First-principles data

crystal; space group; theory; average volume per atom [Å^3/atom]; observed
CoCu2; I4/mmm; PET-OMat-S (machine-learned potential); 11.5; -
Tl2Cu2HfSe4; C2/m; HSE06; 23.9; -
YScAuAg; P4mm; r2SCAN; 21.5; -
Mg3Ag3Zn2; Immm; PBEsol; 16.8; -
Ta3V3RhNi; R3; PBEsol; 14.6; -
RuSn2; I4/mcm; r2SCAN+SOC; 19.6; volume 19.37 Å³/atom (diffraction)
Au3In4Sb2; Immm; PET-OMat-S (machine-learned potential); 25.8; -
PdIn4; P4/nbm; LDA; 22.4; -
Cu2HgSnSeTe3; Cm; MACE-MPA-0 (machine-learned potential); 29.8; -
Mn12Ge2SnSi; Fm-3; r2SCAN; 15.2; -
ilmenite MgSnO3; -; CAM-B3LYP; 11.2; -
Al2S3; I41md; SevenNet-0 (machine-learned potential); 24.8; -
MgTe2; Pnnm; PBEsol; 29.5; MgTe2 (Pa-3): volume 28.89 Å³/atom (diffraction)
RbYIn2I6; R3; r2SCAN; 48.3; -
Zr2Sn2S7Se; Pm; HSE06+D3; 24.0; -
TiTaMo2; P4mm; PBEsol; 15.9; -
Zn3SnSe4; I-42m; SCAN+rVV10; 25.6; -
Sc6SnGeN; F-43m; PET-MAD-S 1.6 (machine-learned potential); 19.2; -
Ba2Pt2Ga2SnPbGe2; C2; PET-OMAD-S (machine-learned potential); 23.3; -
Ag3In; Pmmn; PBEsol; 17.7; Ag3In (Pm-3m): volume 17.79 Å³/atom (diffraction)
B8As3P5; Cm; MS1; 12.4; -
PbZnSeTe; P2/m; MACE-MPA-0 (machine-learned potential); 26.9; -
Pt5Zn4Ga; P4/mmm; r2SCAN; 14.3; -
Cr2AlB2; Cmmm; PBEsol; 9.3; -